Simulation summary

## tetragonal Al2 Se6 Sr3 (space group I4/mmm)
r2SCAN results
E_f: -1.61 eV atom⁻¹

## monoclinic Cd2 Na2 Sn1 Te4 (space group C2/m)
r2SCAN results
mean atomic volume: 32.6 A^3/atom

## orthorhombic Al2 Bi1 La1 O6 (space group Imm2), [100] axis strained uniaxially by +3%
SevenNet-0 (machine-learned potential) results
mean atomic volume: 11.5 A^3/atom

## tetragonal Pb1 Si3 (space group P4̄m2), lattice parameters set to SnSi₃ values
r2SCAN results
average nearest-neighbor distance ⟨dNN⟩: 2.429 Å
average distance from the Pb site to its 4 nearest neighbors: 2.591 Å

## MoTa2NbC4 (space group Pmmm)
LDA results
average DOS within approximately ±0.2 eV of the Fermi level: 0.400 states/eV per atom

## hexagonal S2 Te2 Ti1 W1 (space group P6̄m2), [112̄0] axis strained uniaxially by +1%
r²SCAN+rVV10 results
mean atomic volume: 22.4 A^3/atom

## MgScPdNi (space group F-43m)
PBEsol results
calculated band gap: 0.00 eV

## orthorhombic Ge1 Hf1 O4 (space group Cmmm), P = 5 GPa
PBEsol results
mean atomic volume: 10.8 A^3/atom
measured: Ge1 Hf1 O4 (I41/a) at ambient pressure: volume 10.34 Å³/atom (diffraction)

## LaRuCoB2 (space group I-4m2)
vdW-DF results
average DOS within approximately ±0.2 eV of the Fermi level: 0.351 states/eV per atom

## Pb7SnTe8 (space group Fm-3m)
HSE06 results
E_f: -0.44 eV atom⁻¹

## trigonal Ag2 Cu1 Pt3 (space group P3̄m1)
EAM (force field) results
G_VRH: 53.64 GPa
E_Hill: 146.6 GPa
elastic modulus C11: 327.6 GPa
elastic modulus C12: 181.7 GPa
elastic modulus C13: 128.1 GPa
elastic modulus C33: 201.1 GPa

## low quartz (SiO₂), (0001) in-plane biaxial strain of +1%
HSE06 results
calculated band gap: 7.75 eV
measured: unstrained SiO2 (quartz, P3121): band gap 9.0 eV (approximate)

## trigonal Cr1 Se4 Te2 W2 (space group P3m1)
r²SCAN+rVV10 results
remark: not the ground state; doubtful
E_f: -0.39 eV atom⁻¹

## tetragonal Au2 Ni1 Zn1 (space group P4/mmm)
vdW-DF-C09 results
average DOS within approximately ±0.2 eV of the Fermi level: 0.382 states/eV per atom
average vF: 5.145 10⁵ m/s

## cubic Cl6 Pd1 Tl2 (space group Fm3̄m)
PBEsol results
remark: without LO-TO splitting
highest-frequency Γ mode without LO–TO splitting: 345 cm^-1

## ScV2Al4 (space group I4/mmm)
WC results
E_f: -0.37 eV atom⁻¹